First-principles data

PET-OMAD-S (machine-learned potential) gives Cu4Ge2SeSTe4 in Cm a cell volume per atom of 24 A^3/atom.

PBEsol gives B$_{2}$PN in No. 122 a K$_{0}$ of 243 GPa.

PBEsol gives FeNi$_{4}$In$_{5}$ in No. 123 a cell volume per atom of 15 A^3/atom.

optPBE-vdW gives MgSn$_{5}$S$_{6}$ in No. 12 an electron effective mass m* of 0.19 m_e.

PBEsol+DMFT predicts that MnNi$_{5}$ in No. 44 (lattice fixed to that of MnPd$_{5}$) has a highest long-lived on-site d-electron moment in the paramagnetic (PM) phase of 4.108 μB and a largest unscreened (instantaneous) d-shell local moment of 4.175 μB.

HSE06 gives PbTi$_{2}$SnO$_{6}$ in No. 38 (-0.5% [100] uniaxial strain) a theoretical lowest direct bandgap of 2.611 eV, a strain energy per atom of 0.110 meV per atom and a uniaxial stress σ (positive in tension) of -0.609 GPa.

When unstrained PtS2 (P-3m1) is measured, the band gap is 0.7 eV (powder, quoted from Hulliger). HSE06+D3 gives 1T-PtS$_{2}$ (sheared by +3.38% between the [1$\bar{1}$00] and [0001] axes) a theoretical energy band gap of 1.3 eV.

r2SCAN gives NiPtBi$_{3}$ in No. 11 (under 6 GPa) a cell length a of 7.492 angstrom, a b-axis length of 3.921 angstrom, a unit-cell parameter c of 7.507 angstrom, a ρ of 13.37 g/cc, a nearest-neighbor distance averaged over all atoms of 2.684 angstrom and a shortest center-to-vertex distance in the Pt coordination polyhedron of 2.761 angstrom.

r2SCAN gives Sr$_{3}$MnO in No. 221 an enthalpy of formation of -1.0 eV atom⁻¹.

MACE-MPA-0+D3(BJ) (machine-learned potential) gives Sn$_{4}$TeS$_{7}$ in No. 156 ((0001) biaxial strain, ε = -1.5%) a min. optical phonon freq. at Γ (imag. as negative) of 68.41 cm-1.

HSE06 predicts that HgMoF$_{6}$ in No. 166 has a theoretical energy band gap of 0.7 eV.

r2SCAN gives Mg3Zn5S8 in R3m a ρ of 3.299 g/cc, a nearest-neighbor distance averaged over all atoms of 2.351 angstrom, a cell length a of 3.876 angstrom, a unit-cell parameter c of 76.16 angstrom and a mean distance d$_{avg}$ of the 4 nearest atoms from the Zn site of 2.354 angstrom.

SevenNet-l3i5 (machine-learned potential) gives Fe$_{2}$Co$_{4}$AlSi in No. 129 (remark: without LO-TO splitting) a highest phonon wavenumber at q = 0 (without LO–TO splitting) of 314 cm-1.

PBEsol predicts that CsCa$_{2}$BiO$_{5}$ in No. 71 has an enthalpy of formation of -2.0 eV atom⁻¹.

PBEsol gives Sc$_{2}$InGa$_{2}$N$_{5}$ in No. 1 a ρ of 6.358 g/cc and a nearest-neighbor distance averaged over all atoms of 2.108 angstrom.

r2SCAN gives Ag2HgSiSSe3 in Cm an enthalpy of formation of -0.3 eV atom⁻¹.

PET-OMat-S (machine-learned potential) gives Ta$_{3}$V$_{2}$CN$_{4}$ in No. 156 a stiffness matrix element C44 of 168.2 GPa, a Poisson's ratio ν$_{H}$ in the Hill approximation of 0.236, a speed of sound (longitudinal, polycrystalline) of 7.146 km/s, a v$_{t}$ (polycrystal) of 4.201 km/s and a Θ$_{D}$ (elastic) of 639.4 K.

PBEsol gives In3AlO6 in Cmc21 (on the lattice of Lu3AlO6) (remark: doubtful: the gap is so narrow that the bands may be inverted) an electron effective mass m* of 0.15 m_e.

LDA predicts that Li$_{2}$PbO$_{3}$ in No. 36 has a theoretical lowest direct bandgap of 1.171 eV.

DD-RSH-CAM predicts that SrPb$_{2}$Se$_{3}$ in No. 71 has a theoretical energy band gap of 1.8 eV.

PBEsol predicts that In$_{2}$HfSiO$_{7}$ in No. 8 ([001] axis strained by +1.6%, remaining dimensions unchanged) has a strain energy per atom of 1.354 meV per atom and a uniaxial stress σ (positive in tension) of 2.527 GPa.

LAK predicts that AgGaSTe in No. 46 (under 4.5 GPa) has a cell volume per atom of 24 A^3/atom.

r2SCAN gives ScInTeS$_{5}$ in No. 1 (lattice fixed to that of InGaTeS$_{5}$) a theoretical lowest direct bandgap of 1.769 eV.

PBEsol gives Ti$_{2}$CrSi$_{6}$ in No. 21 a D(E) averaged from about 0.2 eV below to about 0.2 eV above E$_{F}$ of 0.357 states/eV per atom.